DFT results

compound  symmetry  case  functional  remark  result  observed
Hf4IrRh3As4  P-43m  -  LDA  -  me* 0.12 m_0  -
Hg3Zn2Se5  Cm, no. 8  Hg-site Ag (AgHg) (site 2 of 3), 1 in 9  optB86b-vdW  doubtful: it includes the strain energy of another functional's geometry  substitution energy E_sub 0.52 eV  -
fergusonite yttrium orthoniobate  -  Nb-site Cu (CuNb), 1 in 4  SG4  -  calculated largest energy gap near the Fermi level 2.736 eV; calculated energy gap between occupied and unoccupied states 0.168 eV  undoped YNbO4 (C2/c): optical gap = 4.3 eV (luminescence excitation spectrum)
SrCaZn2Sn2  P3m1, no. 156  Sr-site Sc (ScSr), 1 in 4  vdW-DF2  -  electronic density of states near the Fermi level (within about 0.4 eV) 0.299 states/eV per atom  -
NbMoW2  Imm2, no. 44  -  MACE-MPA-0 (machine-learned potential)  -  heat of formation -0.05 eV per atom  -
Ga6AsN5  P31m  -  PET-MAD-S 1.6 (machine-learned potential)  -  volume 12.9 Å³ per atom  -
CoAl6Ge2  P-62m, no. 189  (10-10) face, 23.0 Å film  LDA  -  electronic density of states near the Fermi level (within about 0.2 eV) 0.286 states/eV per atom  -
YScAs2O8  I-4m2, no. 119  neutral H interstitial (H_{i}), 36-atom cell, from the pure elements  r2SCAN  -  E_f 1.32 eV  -
GaSF  R3m, no. 160  sheet, 4 layers  PET-MAD-S 1.6+D3(BJ) (machine-learned potential)  -  cleaving energy 0.86 J m⁻²  -
CrWCo10  Cm  -  PBEsol  doubtful: it relaxed to a cell whose proportions differ from the given one's by over 8%  volume 10.7 Å³ per atom  -
TeO2 (tellurium(IV) oxide)  Ima2, no. 46  -  r2SCAN  -  volume 16.9 Å³ per atom  TeO2 (P41212): volume = 14.70 Å³/atom (diffraction)
HgZn2S2Se  R3m, no. 160  (11-20) face, 9.8 Å film  vdW-DF3-opt1  -  E_vac − E_CBM 4.55 eV  -
Fe2Pd8Ag  C2/m, no. 12  (100) face, 13.2 Å film  r2SCAN  -  net magnetization 0.85 μ_B/atom  -
GaAlBi2  R3m, no. 160  (11-20) face, 4.5 Å film  r2SCAN  -  specific surface energy 0.37 J m⁻²  -
VMoN2  P-6m2, no. 187  (11-20) face, 8.4 Å film  r2SCAN  -  mean NN distance 2.032 Å; film thickness measured between the outermost atomic centers 6.841 Å; minimum interatomic distance 1.924 Å  -
PbCo2F6  P-31m  neutral O interstitial, 27-atom cell  BLYP  -  net spin magnetic moment per cell 20 μB; maximum local spin moment 2.864 μB  -
delta-AuSn  P63/mmc  As substituting for Au, 1 in 16  PBEsol  -  substitution energy E_sub 0.89 eV  -
Cd2OS  I-42d  -  LDA  doubtful: the gap is so narrow that the bands may be crossed or inverted  calculated minimum direct band gap 0.034 eV  -
PdSnSe4  C2/m  -  rVV10  -  heat of formation -0.29 eV per atom  -
Sc4Co2Au  -  (0001) film, about 14 Å thick (on the ordered crystal's own axes)  HSE06  -  vacuum work function 2.78 eV  -
LuVO4 (lutetium vanadate)  P2/c, no. 13  (001) face, 10.1 Å film  HSE06  -  valence band maximum below the vacuum level 8.39 eV  -
CsCl-type LaAg  -  -  AM05  -  electronic density of states near the Fermi level (within about 0.4 eV) 1.133 states/eV per atom  -
AgCuSnTe3  P21/m  -  PBEsol  -  electronic density of states near the Fermi level (within about 0.4 eV) 0.462 states/eV per atom  -
MgNi2Si2  I4/mmm, no. 139  -  HSEsol  -  electronic density of states near the Fermi level (within about 0.4 eV) 0.374 states/eV per atom  -
TiPt7  I4/mmm  (100) surface, 9.7 Å film  r2SCAN+SOC  doubtful: it includes the strain energy of another functional's geometry  specific surface energy 2.23 J m⁻²  -
CrRu3  Imm2, no. 44  (100) face, 4.0 Å film  HSE06  -  vacuum work function 4.27 eV  -
ZrAuIn  F-43m  (110) surface, 6.8 Å film  PET-MAD-S 1.6 (machine-learned potential)  -  specific surface energy 1.59 J m⁻²  -
SrPtZn  -  (10-10) film, about 12 Å thick (on the ordered crystal's own axes), with Ba for the outermost Sr  HSE06  -  electronic density of states near the Fermi level (within about 0.2 eV) 0.235 states/eV per atom  -
BaRuPtO6  P312, no. 149  neutral Cu interstitial (Cu_{i}), 27-atom cell, from the pure elements  BEEF-vdW  doubtful: it includes the strain energy of another functional's geometry  E_f 0.43 eV  -
LaRh2CoGa4  R-3m  (11-20) surface, 4.2 Å film  r2SCAN  -  mean NN distance 2.416 Å; film thickness measured between the outermost atomic centers 3.285 Å; minimum interatomic distance 2.356 Å  -
zinc-blende SiGe  F-43m  Re substituting for Si, 1 in 27  r2SCAN  -  lattice parameter a 5.551 Å; mean dopant–neighbour distance over the 4 closest atoms 2.415 Å; lattice volume change on a per-atom basis 0.302 %  -
RaI4  P-1, no. 2  (100) face, 5.8 Å film  r2SCAN  doubtful: it includes the strain energy of another functional's geometry  specific surface energy 0.11 J m⁻²  -